crystal; space group; case; theory; remark; result; experiment
cubic antiperovskite Li3OBr; -; -; r2SCAN meta-GGA; -; volume 12 Å³/atom; volume = 13.35 Å³/atom (diffraction)
TaWN; R3m; 1 + 1 superlattice; r2SCAN+rVV10; -; density of states within about 0.4 eV of the Fermi level 0.441 states/eV per atom; -
Nb4AsP3; Cm; -; SCAN; doubtful: it includes the strain energy of another functional's geometry; energy of formation -1.0 eV/atom; -
Ta2ZrHfSe8; P2/m; -; r2SCAN+D3(BJ); -; volume 23 Å³/atom; -
InS; -; 2D form, bilayer, 180° twist, S above a hollow site; PBE+D3(BJ); -; calculated smallest direct gap 1.421 eV; -
Co2RhRu; P3m1; -; DFT (PBEsol); -; "density of states within about 0.4 eV of the Fermi level 1.125 states/eV per atom; spin polarisation near the Fermi level -10.39 %; largest spin moment on one atom 1.624 μB"; -
SnSb; P6/mmm; 1/1 superlattice; DFT (PBEsol); -; density of states within about 0.4 eV of the Fermi level 0.537 states/eV per atom; -
WSSe; -; 2D form, 2L, θ = 180°, S atop W; DFT-LDA; -; binding energy of the two layers 0.215 J/m²; -
Nb5TaC3N3; P31m; 1/1 superlattice; DFT (PBEsol); -; energy of formation -1.0 eV/atom; -
GaInSSe; -; 2D form, bilayer, 0° twist, Se atop S; HSE06@PBE; -; calculated band gap 2.0 eV; -
GaN; P63/mmc; -; DFT (PBEsol); doubtful: it relaxed to a cell whose proportions differ from the given one's by over 8%; hole mass (harmonic mean over directions) 0.328 m_e; GaN (wurtzite, P63mc): hole mass = 0.8 m_e
tetragonal TiBaO3; P4mm; -; rigid-ion Morse (force field); doubtful; volume 13 Å³/atom; volume = 12.81 Å³/atom (298 K, diffraction)
RuTiLaKO6; P4mm; 1/1 superlattice; DFT (PBEsol); -; energy of formation -2.5 eV/atom; -
Co2Mn2SbAs; P-4m2; 2/2 superlattice; DFT (PBE); -; energy of formation -0.1 eV/atom; -
In2IBr; C2/m; 2/2 superlattice; DFT (PBEsol); -; "hole mass (harmonic mean over directions) 0.234 m_e; shear modulus (Hill average) 9.89 GPa; Young's modulus (Hill average) 25.65 GPa; Poisson's ratio (Hill average) 0.298; longitudinal speed of sound in a polycrystal 2.482 km/s; transverse speed of sound in a polycrystal 1.332 km/s"; -
TiSnSe4; I-4; -; WC; -; mean electron mass 0.63 m_e; -
MgCdSi2As2P2; P-4; 2 + 2 superlattice; MACE-MPA-0 (machine-learned potential); -; volume 23 Å³/atom; -
GeScSbSe4; -; 2D form, 2L, θ = 180°, Se atop Se; DFT-LDA; -; ionization energy 5.2 eV; -
PtRh; P4/mmm; 3/3 superlattice; DFT (PBE); -; "density of states within about 0.4 eV of the Fermi level 1.549 states/eV per atom; Drude plasma energy (mean over directions) 7.293 eV; Drude plasma energy (in the basal plane) 7.547 eV; Drude plasma energy (along c) 6.757 eV; resistivity times mean free path, ρλ (mean over directions) 4.343 10⁻¹⁶ Ω m²; resistivity times mean free path, ρλ (in the basal plane) 4.055 10⁻¹⁶ Ω m²"; -
Ni2PtPdCo2Fe2; R3m; 2/2 superlattice; r2SCAN meta-GGA; -; "density of states within about 0.4 eV of the Fermi level 1.125 states/eV per atom; spin polarisation near the Fermi level -72.55 %; largest spin moment on one atom 3.168 μB"; -
NiPt2Fe; Pmmm; -; DFT (PBEsol); -; energy of formation -0.2 eV/atom; -
Pb2Sn2SSe3; Pm; 2/2 superlattice; r2SCAN meta-GGA; doubtful: it includes the strain energy of another functional's geometry; energy of formation -0.5 eV/atom; -
SnCoCuMn2Ge; P-6m2; 1/1 superlattice; DFT-LDA; -; "density of states within about 0.4 eV of the Fermi level 0.720 states/eV per atom; spin polarisation near the Fermi level -30.05 %; largest spin moment on one atom 3.465 μB"; -
Sn2Cu2CeLa; P-3m1; 1/1 superlattice; SevenNet-0 (machine-learned potential); -; energy of formation -0.5 eV/atom; -